DFT results

- YIr<sub>3</sub>B<sub>2</sub> (C2/m): r²SCAN net magnetic moment μ 0.00 μB per atom
- Y<sub>2</sub>Ru (I4/mcm): PBE theoretical density 6.29 g/cc, E<sub>compound</sub> − E<sub>competing</sub> phases 18 meV atom⁻¹, E<sub>coh</sub> 5.35 eV atom⁻¹, N(E<sub>F</sub>) 0.72 per eV per atom
- Ga<sub>18</sub>In<sub>18</sub>N<sub>36</sub>:Ca (250 nm thick, background doping 1e18 cm⁻³): HSE06 with charge correction, band edges from PBE+U corrected to HSE06 energy of the defect level above the VB edge 0.5292 eV
- SrAl<sub>2</sub>S<sub>4</sub> (I-4): an estimate of Eu²⁺'s light (r²SCAN+U ΔSCF and a learned potential's force constants, scaled to measurement) estimated photon energy of the 5d–4f luminescence of divalent europium 2.69 eV
- LaScGe (I4/mmm): r²SCAN theoretical E<sub>gap</sub> 0.00 eV
- CdTe doped to 10^20.7 cm⁻³ with lithium and grown at 1000 °C with the anion chemical potential a fraction 0.98 of the way from the anion-poor to the anion-rich limit: r²SCAN log10 hole carrier concentration (cm-3) 20.26, acceptor energy level 0.0498 eV, log10 dopant solubility [cm^-3] 21.39, solute supersaturation Δμ -0.120 eV
- H in W (12 ppm vacancies, 500°C, −1 GPa): PBE with harmonic solubility and trapping (remark: positive pressure is hydrostatic tension) decimal logarithm of the effective Sieverts solubility in mol·m⁻³·Pa^(−1/2) -2.89
- CsNi2S2 (I4/mmm), (001) surface: PBE surface energy per unit area 0.23 J/m^2